First-principles data

Fe2Sr2BaSi4O14 (space group C2, no. 5) by HSE => maximum local spin moment 4.243 μ_B
CeSeH (space group P6_3/mmc, no. 194) by HSE => maximum local spin moment 0.912 μ_B
hexagonal perovskite RbCoCl3 (space group P63/mmc) by HISS => maximum local spin moment 2.742 μ_B; vs measured: ordered moment = 3.19 μB (for Co, 1.5 K, neutron powder diffraction)
ZrTiCrN3 (110) (space group I4mm, no. 107), film thickness 4.3 Å by HSE12 => maximum local spin moment 3.123 μ_B
ordered Rb0.5K0.5MnCl3 (space group Cmmm, no. 65) by PBEsol+SOC => maximum local spin moment 4.457 μ_B, maximum absolute m_orb over all atomic sites 0.003 μ_B
Ta2NiF12 (space group P-1, no. 2) by r²SCAN => maximum local spin moment 1.776 μ_B
VPtSe4 (space group C2/m), sheet, 1 layer by HSE06+D3(BJ) => maximum local spin moment 1.302 μ_B
triclinic WCuO4 by HSE (remark: not the ground state) => maximum local spin moment 0.781 μ_B; vs measured: ordered moment = 0.67 μB (for Cu)
Al3In3P4As2 (space group P3m1, no. 156), neutral V_P defect (site 3 of 4), 36-atom supercell by r2SCAN+D3(BJ) => maximum local spin moment 0.100 μ_B
VMnInF6 (11-20) (space group P312, no. 149), film thickness 11.0 Å by PBEsol+U => maximum local spin moment 4.697 μ_B
CuAgF6 (space group R-3, no. 148), Au_Cu defect, 1 out of 4 by GGA-PBEsol (remark: doubtful: two programs disagree under PBEsol) => maximum local spin moment 0.656 μ_B
Ga4CaO7 (space group C2/c, no. 15), C_O defect (site 2 of 4), x_C = 7.14% by HSE (remark: doubtful: two programs disagree under PBEsol) => maximum local spin moment 1.090 μ_B
RbMgCrBr6 (space group P312), (11-20) surface, 10.0 Å film by HSE => maximum local spin moment 3.031 μ_B
hexagonal Gd2O3 by r²SCAN => maximum local spin moment 6.750 μ_B
CrSeBr (space group Pmmn), sheet, 1 layer by r2SCAN+rVV10 => maximum local spin moment 3.024 μ_B, element-resolved orbital moment for the most magnetic element 0.002 μ_B
BaCo2F6 (space group P-31m), (11-20) surface, 10.6 Å film by HSE => maximum local spin moment 2.727 μ_B
CrRbSe2 (11-20) (space group P-3m1, no. 164), film thickness 5.7 Å by mBEEF => maximum local spin moment 3.431 μ_B
Ni2SiO4 (space group Fd-3m) by r2SCAN-L => maximum local spin moment 1.614 μ_B; vs measured: Ni2SiO4 (Pnma): ordered moment = 2.08 μB (for Ni, 2 K, neutron powder diffraction)
Hf3S2SeTe3, neutral V_Se defect in a sheet, 36-atom supercell by DFT-LDA => maximum local spin moment 0.000 μ_B
VMgO3 (space group Cmcm, no. 63) by v2-sregTM => maximum local spin moment 0.974 μ_B
MoHf2O6 (space group C2/m, no. 12) by r²SCAN => maximum local spin moment 1.762 μ_B
FeBi2SnO6 (space group P21/c), (010) surface, 12.0 Å film by PBEsol+U => maximum local spin moment 3.646 μ_B
Cu3GeO4, (010) slab, ≈11-Å-thick layer with the outermost O substituted by S, indices in the ordered crystal's lattice basis by HSE12s => maximum local spin moment 0.520 μ_B
AlMnYS4 (space group Imma, no. 74) by r2SCAN+rVV10 (remark: not the ground state) => maximum local spin moment 4.490 μ_B
BaCu3O4 (space group Cmmm) by r2SCAN+D3(BJ)-ATM => maximum local spin moment 0.567 μ_B
OsNaOCl4 (space group C2/m, no. 12) by HSE06+D3(BJ) (remark: doubtful) => maximum local spin moment 0.699 μ_B
WMnAl2O8 (010) (space group Cmmm, no. 65), film thickness 9.7 Å by GGA-PBEsol => maximum local spin moment 2.513 μ_B
Ag3MnF7 (space group Cm), (010) surface, 7.1 Å film by HSE03 => maximum local spin moment 2.676 μ_B
CaTi2O4-type Cr2MgO4 by r2SCAN+rVV10 (remark: not the ground state) => maximum local spin moment 2.543 μ_B; vs measured: Cr2MgO4 (I41/amd): ordered moment = 2.08 μB (for Cr, neutron diffraction)
RuCaO3 (001) (space group Pnma, no. 62), film thickness 10.6 Å by GGA-PBEsol (remark: doubtful: the result may have an error that comes from the set-up or the analysis) => maximum local spin moment 1.109 μ_B
clinopyroxene CoSrGe2O6 (001), film thickness 10.5 Å by r²SCAN (remark: doubtful: the result may have an error that comes from the set-up or the analysis) => maximum local spin moment 2.634 μ_B
Na5MoNO4 (space group Cmcm), S substituting for N, 1 in 4 by r2SCAN+D3(BJ)-ATM (remark: doubtful: differences from other cells or methods may come from unequal k-meshes, smearings or other settings) => maximum local spin moment 0.503 μ_B